Simulation summary

1. InBN2 (space group R3): GGA-PBE computed band gap 0.00 eV
2. Ga5PAs4 (space group R3m), +1.5% biaxial strain in the (0001) plane, other dimensions held: GFN1-xTB (tight binding) energy relative to the unstrained cell 4.463 meV/atom, mean in-plane stress, positive in tension 1.960 GPa
3. Sn2GeSiO8 (space group Pmmm), +1.5% shear strain between [010] and [100]: MACE-MPA-0 (machine-learned potential) energy relative to the unstrained cell 1.018 meV/atom, shear stress 2.012 GPa
4. TaNbC2 (space group Pmm2): LDA (remark: doubtful: it includes the strain energy of another functional's geometry) energy relative to the P-6m2 order 0.051 meV/atom
5. WMo3S8 (space group P-6m2): PBE+D3(BJ) lowest optical phonon at the zone centre (negative if imaginary) 21.80 cm⁻¹
6. InB2N2P (space group P3m1): WC computed smallest direct gap 0.336 eV
7. BaTaO3 (space group Pm-3m), +1% (111) biaxial strain: GGA-PBEsol volume 13.7 Å³/atom
8. BAl3As4 (space group Amm2), +3% equibiaxial strain in (100), other strain components zero: LDA computed band gap 0.16 eV
9. InGa3Al2N6 (space group P-4m2), -0.75% (110) biaxial strain: GGA-PBE computed smallest direct gap 1.397 eV
10. HgPtF6 (space group R-3m): GW (G0W0 from PBE) computed smallest direct gap 3.782 eV
11. Ge2SbGaTe5 (space group P3m1), -1.6% biaxial strain in the (0001) plane: rev-vdW-DF2 mean in-plane stress, positive in tension -1.177 GPa
12. PbSn (space group R-3m), -1.5% (10-10) biaxial strain: MACE-MPA-0 (machine-learned potential) (remark: without LO-TO splitting) highest zone-center phonon 83 cm-1
13. In7P5As2 (space group R3m), +1.2% [0001] uniaxial strain: MACE-MPA-0 (machine-learned potential) volume 27.7 Å³/atom
14. Ag2V3S6Te (space group P-62m), -2.4% [1-100] uniaxial strain: r²SCAN mean transverse strain 0.485 %
15. PdSi (space group P213): GGA-PBE density 7.680 g/cm³, mean distance to the nearest neighbour 2.580 Å, lattice constant a 4.882 Å, mean distance from the Pd site to its 13 nearest neighbours 2.804 Å [experiment: PdSi (MnP type, Pnma): density 7.62 g/cm³ (X-ray density)]
16. BaFe2PbO6 (space group P4/mmm): GGA-PBEsol density of states within about 0.2 eV of the Fermi level 0.233 states/eV per atom, spin polarisation near the Fermi level -13.78 %, largest spin moment on one atom 2.941 μB
17. WMo3SeTe7 (space group Pm): rev-vdW-DF2 formation energy -0.23 eV/atom
18. TiCrN (space group P3m1): RPBE formation energy -0.87 eV/atom
19. ZrSnSe4 (space group P-4m2), at 4 GPa: GGA-PBE volume 24.2 Å³/atom
20. Eu2STe (space group R-3m): SCAN (remark: doubtful) density of states within about 0.2 eV of the Fermi level 0.500 states/eV per atom, spin polarisation near the Fermi level 90.83 %
21. Mn2Ta2O7 (space group Fd-3m): PW91+U (remark: not the ground state) magnetic moment 0.91 μB/atom
22. HfZrNbN3 (space group I4mm), +3% equibiaxial strain in (001), other strain components zero: r²SCAN density of states within about 0.2 eV of the Fermi level 0.376 states/eV per atom, energy relative to the unstrained cell 43.21 meV/atom, mean in-plane stress, positive in tension 18.72 GPa
23. tetragonal HfO2: PBE+D3(BJ) volume 11.2 Å³/atom [experiment: HfO2 (P21/c): volume 11.53 Å³/atom (diffraction)]
24. NaYS2 (space group R-3m): GGA-PBEsol (remark: without LO-TO splitting) highest zone-center phonon 272 cm-1 [experiment: highest zone-centre phonon 279 cm⁻¹ (powder, Raman)]